Calculated properties

Within r²SCAN+rVV10, from the optical spectrum, In2Hg2Li (space group No. 139) is found to have a plasma frequency of the Drude term of 7.26 eV.

Within r²SCAN+D4, LiI3 (space group C2) is found to have a minimum energy spacing between the highest and second-highest valence bands near the band edge of 0.21 eV, an effective hole mass mh* along the direction of smallest mass of 0.79 m_e, a largest principal effective mass of holes of 18.97 m_e, an energy separation to the next band at the valence band maximum of 0.40 eV and an electron DOS effective mass m*_DOS (limited) of 0.82 m_e.

Within HSE, Li4MgP2 (space group R3m) is found to have a V/N of 15.0 Å^3/atom.

C16 RhZr2 was studied in GGA-PBEsol, where its smallest principal value of the phonon-limited resistivity tensor at 300 K equals 111.94 μΩ-cm, its electrical resistivity anisotropy ratio (max/min) equals 1.15, its phonon-limited electrical resistivity at 77 K from the Ziman formula equals 24.37 μΩ-cm, its temperature coefficient of resistivity (TCR) due to electron-phonon scattering at 300 K equals 0.35 % per K, its Drude relaxation time at 300 K equals 2.8 fs and its PBEsol plasma energy equals 3.77 eV.

Within GGA-PBEsol, PdIrLu2 (space group No. 225) (wavelength: 633, thickness: 10) is found to have a lowest of the three principal plasma energies of 5.82 eV, a middle principal plasma frequency normalised by the highest of 1, an optical reflectance for 633 nm light of 59 %, a plasmonic quality factor −ε1/ε2 at 633 nm of 0.48, a CIELAB L* of 77 and a red–green coordinate a* of 0.00.

AuRbCl3 (space group No. 12) was studied in r²SCAN+rVV10 with independent particles and HSE06's gap (remark: on HSE06's gap), where its theoretical maximum solar cell efficiency for a film 30 nm thick equals 18.9 % and its abs. coeff. (589 nm) equals 44.80 per μm.

RuLaSi (space group No. 129) was studied in r²SCAN, where its density equals 6.86 g/cm^3, its energy relative to competing phases equals -32 meV atom⁻¹, its crystal binding energy relative to isolated atoms equals 5.81 eV atom⁻¹ and its N(EF) equals 0.73 per eV per atom.

Within r²SCAN, ReAgO4 (space group No. 2) is found to have a density of 5.55 g/cm^3 and a crystal binding energy relative to isolated atoms of 5.02 eV atom⁻¹. In experiments on ReAgO4 (I41/a), the density is 7.05 g/cm³ (298 K).

Within r²SCAN, CsZnSbS3O12 (space group No. 173) is found to have a magnetic moment per atom of 0.00 Bohr magnetons per atom.

AgYS2 (space group No. 227) was studied in r²SCAN, where its heat of formation equals -1.53 eV atom⁻¹.

GeO2 (space group No. 33) was studied in r²SCAN+rVV10, where its V/N equals 14.7 Å^3/atom. In the lab, GeO2 (P42/mnm) shows a volume of 9.22 Å³/atom (diffraction).

PdIBr (space group No. 7) was studied in r²SCAN+rVV10, averaged at 300 K, where its ⟨mh*⟩ equals 1.14 m_e.

Within r²SCAN, Ag3Sr2Ge5 (space group No. 115) is found to have a magnetic moment per atom of 0.00 Bohr magnetons per atom.

cinnabar HgTe was studied in r²SCAN+D4, where its density equals 8.66 g/cm^3 and its energy relative to competing phases equals 23 meV atom⁻¹. Experiment gives HgTe (zincblende, F-43m) a density of 8.07 g/cm³.

Within r²SCAN, GaInZnSe4 (space group No. 160) is found to have a calculated band gap Eg of 0.00 eV.

Within r²SCAN+D4, LiH (space group P63/mmc) is found to have a V/N of 9.2 Å^3/atom. Measurements on LiH (Fm-3m) find a volume of 8.45 Å³/atom (diffraction).